Simulation summary

When Ti2Mn4Pd2Au (I4/mmm) is calculated with r2SCAN, the cell volume per atom is 15.4 Å³ per atom. When the cesium mercury iodide CsHgI3 (P2_1/c) is calculated with r²SCAN+rVV10, the cell volume per atom is 44.0 Å³ per atom. When As8S16 (P4) is calculated with r²SCAN+D4, the cell volume per atom is 35.9 Å³ per atom. We ran r2SCAN on Na2HgTe (Fm-3m) and found that its cell volume per atom is 27.5 Å³ per atom. When AlPO3 (R-3) is calculated with r²SCAN+rVV10, the cell volume per atom is 11.5 Å³ per atom. We ran PBE on the Cr-Be compound Cr6Be7 (R-3m) and found that its cell volume per atom is 9.4 Å³ per atom. When LuSCl (Pmmn) is calculated with PBE, the cell volume per atom is 29.7 Å³ per atom. We ran PBE on the Sr-Tl compound SrTl (Pm-3m) and found that its cell volume per atom is 34.7 Å³ per atom. Experimentally, it has a volume of 32.58 Å³/atom (diffraction).